compound; symmetry; case; method; remark; result; expt.
NaCl-type YbP; -; -; OFR2; -; "elastic constant C33 192 GPa; elastic constant C44 28.5 GPa; elastic constant C66 28.5 GPa"; C44 62 GPa (NaCl structure, single crystal, Brillouin scattering)
europium indium phosphide (Eu3In2P4); Pnnm; -; DFT-LDA; -; magnetic moment 2.3 μB per atom; -
Rb3Ta2AsS11; Cc; -; B3LYP; -; computed least direct gap 3.29 eV; optical gap 2.21 eV (powder, electronic absorption spectroscopy)
chalcopyrite CuGaS2; -; -; r2SCAN+D3; -; bulk modulus 90 GPa; bulk modulus 94 GPa (chalcopyrite)
potassium niobium oxide (K4Nb6O17); Pna2_1; -; RPBE; without LO-TO splitting; highest zone-center phonon 873 cm⁻¹; -
calcite CaCO3; R-3c; -; GGA-PBEsol; -; "elastic constant C33 86.1 GPa; elastic constant C44 34.2 GPa; elastic constant C66 45.6 GPa"; C33 84 GPa (calcite), C44 34.2 GPa (calcite, single crystal, 298 K), C66 43.3 GPa (calcite, single crystal)
powellite (CaMoO4); -; -; vdW-DF-cx; -; volume 13 Å³ per atom; volume 12.99 Å³/atom (298 K, diffraction)
diamond cubic Sn; -; -; GGA-PBE; -; lattice constant a 6.654 Å; a = 6.489 Å (alpha)
intermetallic Ni2ZrAl; Fm-3m; -; revPBE+D3; -; spin moment of Ni 0.00 μB; -
orthorhombic Cu2CdGeS4; -; -; PBE0; -; computed band gap 2.4 eV; band gap 2.05 eV (orthorhombic wurtzite-like, quoted from earlier experiment)
cesium yttrium zinc selenide (CsYZnSe3); Cmcm; on the r2SCAN+rVV10 structure; GLLB-SC; -; computed band gap 3.8 eV; optical gap 2.29 eV (orthorhombic, (001) face)
Heusler Mn2VGa; Fm-3m; -; LAK; -; "spin moment of Mn 3.67 μB; spin moment of V 2.22 μB"; ordered moment 1.28 μB (for Mn, with roughly 8% anti-site disorder, at 6 K, by neutron diffraction), ordered moment 0.71 μB (for V, 295 K, neutron diffraction at room temperature)
B1 YbTe; -; -; HSEsol; -; formation energy -1.8 eV per atom; -
(NH4)6Sb4(SO4)3F12; P3; -; BLYP; it relaxed far from the starting structure; "lattice constant a 18.028 Å; lattice constant c 7.760 Å"; a = 16.993, c = 7.514 Å (trigonal, single crystal, 153 K, X-ray diffraction)
Na7Co2O6; C2/c; -; r2SCANh; -; computed band gap 0.0 eV; -
gahnite (ZnAl2O4); -; -; r2SCAN, harmonic; without LO-TO splitting; highest zone-center phonon 781 cm⁻¹; highest zone-centre phonon 758 cm⁻¹ (single crystal, Raman)